HSE06 run on Ge1 O7 Sr3 Ti1 (I4mm, No. 107) finished: computed minimum direct band gap = 3.892 eV, orientationally averaged effective hole mass (harmonic average) = 1.461 mₑ
r2SCAN0 run on ordered Sn0.1Si0.4Ge0.5 (Imm2, No. 44), strained +6.75% in shear between [100] and [001] (remark: doubtful) finished: computed minimum direct band gap = 1.339 eV
r2SCAN run on Sn4SSe2Te (P4mm), on the lattice of Pb4SSe2Te (remark: doubtful: a control may not isolate what it is meant to, or may not be quite as described) finished: computed minimum direct band gap = 0.370 eV
HISS run on C12H12N2Te2 (P-1, No. 2), 2 GPa finished: computed minimum direct band gap = 2.170 eV, orientationally averaged effective hole mass (harmonic average) = 0.920 mₑ
HSE06 run on Pb5SnS5Se (Pm) finished: computed minimum direct band gap = 0.277 eV
DD-r2SCANH run on Li1 O3 Ta1 (Pnma, No. 62), 6 GPa (remark: doubtful: the step to a band edge, which was taken from another method's bands, may not hold here) finished: computed minimum direct band gap = 5.212 eV [experiment: Li1 O3 Ta1 (R3c) at ambient pressure: smallest direct gap 4.9 eV (298 K)]
GLLB-SC run on post-perovskite MgGeO3 (Cmcm, No. 63), (100) biaxial strain, ε∥ = +2%, ε⊥ = 0 finished: computed minimum direct band gap = 4.969 eV [experiment: unstrained MgGeO3 (Pbca): optical gap 5.68 eV (polycrystal, 295 K, diffuse reflectance)]
PBE0@PBE run on Cd3 S1 Se2 (P3m1, No. 156), +3.6% strain along [0001], no Poisson relaxation finished: computed minimum direct band gap = 1.993 eV
GLLB-SC run on PbSnSeTe (P63mc) finished: computed minimum direct band gap = 1.320 eV
SCAN0 run on Hf1 O5 Pb1 Si1 (C2/c, No. 15), same cell size and shape as CaHfSiO5 finished: computed minimum direct band gap = 5.637 eV
HSE06@PBE run on Bi2 O6 Pb1 (P-31m, No. 162), 7.5 GPa finished: computed minimum direct band gap = 1.302 eV
HSE03 run on Te2 W1 (P-6m2, No. 187), biaxially strained by -0.5% in the (0001) plane finished: computed minimum direct band gap = 1.311 eV
HSE06 run on tetragonal SrZrO3 (I4/mcm), at 3 GPa finished: computed minimum direct band gap = 5.383 eV
HSE12s run on Hf1 Se2 (R-3m, No. 166) finished: computed minimum direct band gap = 2.248 eV [experiment: Hf1 Se2 (1T, P-3m1): smallest direct gap 2.02 eV (reflectivity)]
revM06 run on ordered Cs2Cd0.5Zn0.5Ge (C2/m, No. 12) finished: computed minimum direct band gap = 1.914 eV
GLLB-SC run on Hf1 O3 Pb1 (Amm2, No. 38) finished: computed minimum direct band gap = 4.994 eV [experiment: Hf1 O3 Pb1 (perovskite, Pbam): band gap 3.4 eV (optical measurement)]